{"formula": "SiI₄", "sg": "Pa3̄", "measured": "volume 42.98 Å³/atom (diffraction)", "xc": "vdW-DF3-opt2", "cell volume per atom [Å³ per atom]": 40}
{"formula": "thortveitite-type Mn₂P₂O₇", "measured": "volume 11.45 Å³/atom (diffraction)", "xc": "r2SCAN+U", "cell volume per atom [Å³ per atom]": 12}
{"formula": "1T-ZrS₂", "sg": "P3̄m1", "xc": "revTPSS", "remark": "it relaxed far from the starting structure", "cell volume per atom [Å³ per atom]": 29}
{"formula": "L21 Ru₂VSi", "xc": "HSE06", "cell volume per atom [Å³ per atom]": 13}
{"formula": "alpha-WB", "sg": "I4₁/amd", "measured": "volume 10.27 Å³/atom (diffraction)", "xc": "vdW-DF3-opt2", "cell volume per atom [Å³ per atom]": 10}
{"formula": "trigonal LiNbO₃", "measured": "volume 10.55 Å³/atom (diffraction)", "xc": "HSE06+D3", "cell volume per atom [Å³ per atom]": 10}
{"formula": "PbHfO3", "sg": "Pbam", "measured": "volume 13.97 Å³/atom (diffraction)", "xc": "PBE+D3", "cell volume per atom [Å³ per atom]": 14}
{"formula": "Pb₂O₃", "sg": "P2₁/c", "measured": "volume 15.28 Å³/atom (diffraction)", "xc": "r2SCAN+D3", "cell volume per atom [Å³ per atom]": 15}
{"formula": "V₅Ge₃", "sg": "I4/mcm", "measured": "V5Ge3 (P63/mcm): volume 14.23 Å³/atom (diffraction)", "xc": "B3LYP", "cell volume per atom [Å³ per atom]": 15}
{"formula": "CsCl-type LuIr", "measured": "volume 18.50 Å³/atom (diffraction)", "xc": "MS2", "cell volume per atom [Å³ per atom]": 18}
{"formula": "Th3P4-type La₃S₄", "measured": "volume 23.52 Å³/atom (diffraction)", "xc": "r2SCAN+rVV10", "cell volume per atom [Å³ per atom]": 24}
{"formula": "MnSn₂", "sg": "I4/mcm", "measured": "volume 19.94 Å³/atom (157 K, diffraction)", "xc": "r2SCAN", "cell volume per atom [Å³ per atom]": 21}
{"formula": "η-carbide-type Ti₄Ni₂O", "measured": "volume 12.98 Å³/atom (diffraction)", "xc": "PBE0", "cell volume per atom [Å³ per atom]": 13}
{"formula": "Fe₂CoGa", "sg": "F4̄3m", "measured": "Fe2CoGa (Fm-3m): volume 11.99 Å³/atom (diffraction)", "xc": "BEEF-vdW", "cell volume per atom [Å³ per atom]": 12}
{"formula": "GdRh₂", "sg": "Fd3̄m", "xc": "optB86b-vdW", "cell volume per atom [Å³ per atom]": 18}
{"formula": "Ni₃B", "sg": "Pnma", "measured": "volume 9.48 Å³/atom (293 K, diffraction)", "xc": "PBE", "cell volume per atom [Å³ per atom]": 9}
{"formula": "URu2Si2", "sg": "I4/mmm", "measured": "volume 16.40 Å³/atom (diffraction)", "xc": "revTPSS", "cell volume per atom [Å³ per atom]": 16}
{"formula": "sillenite-type Bi₁₂TiO₂₀", "measured": "volume 16.09 Å³/atom (293 K, diffraction)", "xc": "PBE+D3", "cell volume per atom [Å³ per atom]": 16}
{"formula": "Ru3Sn7", "sg": "Im-3m", "measured": "volume 20.46 Å³/atom (293 K, diffraction)", "xc": "HSE06", "cell volume per atom [Å³ per atom]": 20}
{"formula": "szomolnokite (FeSO4·H2O)", "sg": "C2/c", "measured": "volume 10.12 Å³/atom (193 K, diffraction)", "xc": "PBE+U", "cell volume per atom [Å³ per atom]": 11}
{"formula": "tetragonal Ru₂Ge₃", "measured": "volume 14.76 Å³/atom (diffraction)", "xc": "revPBE", "cell volume per atom [Å³ per atom]": 16}
{"formula": "RbInS₂", "sg": "C2/c", "measured": "volume 29.33 Å³/atom (diffraction)", "xc": "r2SCAN", "cell volume per atom [Å³ per atom]": 30}
{"formula": "cotunnite (PbCl2)", "sg": "Pnma", "measured": "volume 25.91 Å³/atom (diffraction)", "xc": "HSE06", "cell volume per atom [Å³ per atom]": 27}
{"formula": "Na₃Sn₂ClF₆", "sg": "R3̄c", "xc": "PBE", "cell volume per atom [Å³ per atom]": 18}